Simulation summary

Within r2SCAN+D4, B2 YIr is found to have a μ<sub>spin</sub>(Ir) of 0.21 Bohr magnetons.

Experiment gives Na2IrO3 (C2/m) an ordered moment of 0.22 μB (for Ir, zigzag order, neutron diffraction). alpha-Na<sub>2</sub>IrO<sub>3</sub> was studied in RPBE, where its μ<sub>spin</sub>(Ir) equals 0.46 Bohr magnetons.

Within optB88-vdW, HoIr [Pm-3m] (remark: 4f moments left out) is found to have a μ<sub>spin</sub>(Ir) of 0.00 Bohr magnetons.

Measurements on Li2IrO3 (C2/m) find an ordered moment of 0.4 μB (for Ir, 5.9 K, neutron powder diffraction). Within vdW-DF2, α-Li2IrO3 [C2/m] is found to have a μ<sub>spin</sub>(Ir) of 0.00 Bohr magnetons.

Within vdW-DF2, rutile IrO<sub>2</sub> is found to have a μ<sub>spin</sub>(Ir) of 0.00 Bohr magnetons.

Within BLYP, B2 LuIr is found to have a μ<sub>spin</sub>(Ir) of 0.00 Bohr magnetons.

Within PBEsol, Ir1 Zr1 [Pm-3m] is found to have a μ<sub>spin</sub>(Ir) of 0.00 Bohr magnetons.